Computed values

Calculations on pyrochlore Lu2V2O7 (under an applied pressure of 6 GPa) with revTPSS yield a magnetic moment of 0.18 μB/atom. As measured, Lu2V2O7 (pyrochlore, Fd-3m) at ambient pressure has a saturation moment per atom of 0.169 μB (4.2 K). With PBEsol+SOC, we obtain for SrCu3O4 in Cmmm, no. 65 ([010] axis strained uniaxially by -1.5%) a magnetic moment of 0.05 μB/atom. Calculations on HfMnAuRh in F-43m, no. 216 with HSE06 hybrid DFT yield a magnetic moment of 1.24 μB/atom. Calculations on CrSeTe in P3m1, no. 156 with HSE06 hybrid DFT yield a magnetic moment of 0.87 μB/atom. Calculations on CrIr3 in Pm-3m, no. 221 ([111] axis strained uniaxially by +1%) with optB86b-vdW yield a magnetic moment of 0.31 μB/atom. With optPBE-vdW, we obtain for Ti3HfCu2 in P4/mmm, no. 123 a magnetic moment of 0.19 μB/atom. With AM05+SOC, we obtain for CeCuGe in P63/mmc (+0.8% biaxial strain in the (0001) plane) a magnetic moment of 0.27 μB/atom. In experiments on unstrained CeCuGe (P63/mmc), the saturation moment per atom is 0.4 μB (powder, 4.2 K, magnetization to 35 T extrapolated to zero field). Calculations on Ag2CoSn in P63/mmc, no. 194 (fixed Mg2CoSn cell) with DFT-LDA yield a magnetic moment of 0.26 μB/atom. With vdW-DF-C09, we obtain for Ta4Nb4CoRu in Cmmm, no. 65 a magnetic moment of 0.03 μB/atom. With HISS, we obtain for Cu2CoCrO4 in C2/m, no. 12 (+2.4% biaxial (001) strain at constant perpendicular cell length) a magnetic moment of 0.00 μB/atom. Calculations on FeCo4 in I4/m, no. 87 with HSE06 hybrid DFT yield a magnetic moment of 2.20 μB/atom. Measurements on Fe0.2Co0.8 (alloy) find a saturation moment per atom of 1.95 μB. Calculations on CoNi2 in I4/mmm, no. 139 (+1% biaxial (001) strain at constant perpendicular cell length) with mBEEF yield a magnetic moment of 1.08 μB/atom. With r2SCAN+rVV10, we obtain for Sc2CrN3 in I4/mmm, no. 139 (remark: not the ground state) a magnetic moment of 0.50 μB/atom. Calculations on MnIr5 in P2/m, no. 10 with rev-vdW-DF2 yield a magnetic moment of 0.30 μB/atom. Calculations on Fe2CoNi3 in P2/m, no. 10 with PBEsol+SOC yield a magnetic moment of 1.49 μB/atom. Calculations on inverse Heusler Mn2FeAl in F-43m with r2SCAN meta-GGA yield a magnetic moment of 2.26 μB/atom. With WC, we obtain for V2Fe3Al in P4/mmm, no. 123 a magnetic moment of 0.15 μB/atom. With DFT (PBEsol), we obtain for Fe2Co in I4/mmm, no. 139 (under an applied pressure of 16 GPa) a magnetic moment of 2.23 μB/atom. Calculations on Fe5Pt in Cmmm, no. 65 with HSE06 hybrid DFT yield a magnetic moment of 2.62 μB/atom. With r2SCAN meta-GGA, we obtain for 1T-manganese diselenide (+2.25% biaxial (0001) strain at constant perpendicular cell length) a magnetic moment of 1.01 μB/atom. In the lab, MnSe2 (P-3m1) shows a saturation moment per atom of 1.3 μB (monolayer, film, approximate, MBE-grown on GaSe-seeded GaAs). With DFT (PBEsol), we obtain for Eu2Co4AsP3 in Amm2, no. 38 a magnetic moment of 1.61 μB/atom. Calculations on Mn2CdSi in P4/mmm, no. 123 with AM05 yield a magnetic moment of 1.14 μB/atom. With SOGGA, we obtain for AlB2-type chromium diboride ((11-20) in-plane biaxial strain of +0.75%) a magnetic moment of 0.17 μB/atom. With PBEsol+SOC, we obtain for FeCo2Ni5 in P2/m a magnetic moment of 1.13 μB/atom.